Calculated properties

Crystal, Space group, Case, lab value, Method, Remark, Result
AlSi₃C₃N, R3m, (101̄4) slab, -, r2SCAN, may be polar, surface energy σ 3.24 J m-2
Tl2Fe2Cl7, Imma, -, -, r²SCAN+U+rVV10, -, cell volume per atom 25.8 Å3/atom
Ca5Cu6O12, P2/c, -, volume = 12.23 Å³/atom (diffraction), r²SCAN+U, -, cell volume per atom 12.2 Å3/atom
manganese cobalt boride (MnCo₂B₂), Cmmm, -, -, r2SCAN, -, cell volume per atom 9.2 Å3/atom
FePdAl₂ intermetallic, Fm3̄m, -, -, r2SCAN, -, K0 140 GPa
MoO2F, P4/mbm, -, -, r²SCAN+rVV10, -, cell volume per atom 14.1 Å3/atom
Bi2PdB8N8, R-3m, -, -, vdW-DF3-opt2, -, cell volume per atom 13.2 Å3/atom
Al₄As₂Se₃, Imm2, -, -, r²SCAN+rVV10, -, net magnetization 0.00 μB/atom
Y₂MnCo₈Cu intermetallic, P6̄m2, -, -, r2SCAN, -, heat of formation -0.08 eV/atom
TiVAl₄ intermetallic, I4₁md, -, -, r2SCAN, -, theoretical band gap 0.00 eV
lanthanum indium gallium oxide (LaInGa₂O₆), Ibca, -, -, r²SCAN+rVV10, -, heat of formation -2.50 eV/atom
calcium lanthanum gallium antimonide (Ca₃LaGaSb₄), Pca2₁, -, -, r2SCAN, -, cell volume per atom 31.4 Å3/atom
rutile ruthenium(IV) oxide, -, -, bulk modulus = 270 GPa, r2SCAN, -, K0 264 GPa
nickel palladium antimonide (Ni₃PdSb₃), R3̄m, -, -, r²SCAN+rVV10, -, net magnetization 0.00 μB/atom
Sr2AgHgSnBi, P3m1, -, -, r²SCAN+rVV10, -, shear elastic modulus 25 GPa; E 62 GPa
blossite (copper(II) pyrovanadate), -, -, -, r2SCAN, -, net magnetization 0.00 μB/atom
cobalt platinum gallium telluride (CoPtGa₂Te₆), P2₁/m, -, -, r²SCAN+rVV10, -, cell volume per atom 27.2 Å3/atom
titanium chromium tin germanide (Ti₆Cr₆SnGe₅), P6̄2m, -, -, r2SCAN, -, maximum local magnetic moment 2.53 μ_B; saturation magnetisation μ_0M_s 0.44 T; Fermi-level spin polarization magnitude 23 %; energy change from FM to the most stable non-FM ordering 118 meV per magnetic atom
Cs2BaI4, C2, -, -, r2SCAN, -, net magnetization 0.00 μB/atom
Ni2Pd4Cu3, C2/m, -, -, r2SCAN, -, maximum local magnetic moment 0.96 μ_B; saturation magnetisation μ_0M_s 0.23 T; Fermi-level spin polarization magnitude 63 %
HfSbPS₆, P1̄, -, -, r²SCAN+rVV10, -, theoretical band gap 1.39 eV
Li2GaGe, P-3m1, (01-11) surface, -, PBEsol, -, work function Φ 3.34 eV
Mn2Ni3Ga, C2/m, -, -, OFR2, -, heat of formation -0.25 eV/atom
gallium niobium tungsten oxide (GaNbWO₆), P4₂nm, -, -, r2SCAN, -, volumetric mass density 7.50 g/cm³; decomposition energy ΔEd (compound minus competing phases) 36 meV/atom; cohesive energy per atom 6.18 eV/atom